First-principles data

GGA-PBEsol gives MgCuP [P6̄2m] an average volume per atom of 14.4 Å³/atom.
PET-MAD-S 1.6+D3(BJ) (machine-learned potential) predicts that Cs₂RbAsF₆ [Fm3̄m] has an average volume per atom of 20.6 Å³/atom.
GGA-PBEsol gives Hf₂GaN [R3̄m] an average volume per atom of 15.1 Å³/atom.
HSE gives wurtz-stannite Ag₂ZnSiS₄ an average volume per atom of 21.0 Å³/atom.
EAM (force field) predicts that TaWCo₄ [P3̄m1] has an average volume per atom of 12.9 Å³/atom.
r²SCAN gives Y₂Au₂Sn [P4₂/mnm] an average volume per atom of 23.3 Å³/atom.
MS-B86bl gives Pd₂ZrSi₂ [I4/mmm] an average volume per atom of 15.8 Å³/atom.
r²SCAN gives LaCN2F [P21/m] an average volume per atom of 13.4 Å³/atom.
GGA-PBEsol gives MgO (magnesium oxide) an average volume per atom of 9.3 Å³/atom. As measured, it has a volume of 9.34 Å³/atom (diffraction).
r²SCAN gives CaPd2GeSi [I4mm] an average volume per atom of 18.0 Å³/atom.
GGA-PBEsol predicts that WMoCr [P3m1] has an average volume per atom of 14.1 Å³/atom.
r²SCAN gives SrZnGe [P6̄m2] an average volume per atom of 24.7 Å³/atom.
r2SCAN+rVV10 predicts that UO3 [P212121] has an average volume per atom of 13.2 Å³/atom. As measured, UO3 (Pm-3m) has a volume of 18.06 Å³/atom (diffraction).
GGA-PBEsol predicts that Ti₃AlIr₄Co₁₆ [P4̄3m] has an average volume per atom of 11.7 Å³/atom.
GGA-PBEsol gives RbO₂F₂ [C2/m] an average volume per atom of 20.4 Å³/atom.
r²SCAN gives Mg₄PdZn₂ [R3̄m] an average volume per atom of 18.5 Å³/atom.
r²SCAN predicts that MgV₂O₅ [Cmcm] has an average volume per atom of 12.6 Å³/atom.
GGA-PBEsol gives LaScPt2Ge2 [C2/m] an average volume per atom of 19.4 Å³/atom.
r2SCAN+SOC gives BaSr₂Ca₃ [P4/mmm] an average volume per atom of 51.1 Å³/atom.
r2SCAN+rVV10 gives ordered PtSe₁.₅Te₀.₅ [C2/m] an average volume per atom of 21.9 Å³/atom.
MACE-MPA-0 (machine-learned potential) predicts that V5Ru6Si [Cmmm] has an average volume per atom of 13.3 Å³/atom.
r²SCAN predicts that Li₂RaSiS₄ [I4̄2m] has an average volume per atom of 22.9 Å³/atom.
r2SCAN+D3(BJ) gives TiPtS3Se [Cm] an average volume per atom of 19.7 Å³/atom.
r²SCAN gives ordered Rb₁.₅K₀.₅ZnPb [Pm] an average volume per atom of 39.5 Å³/atom.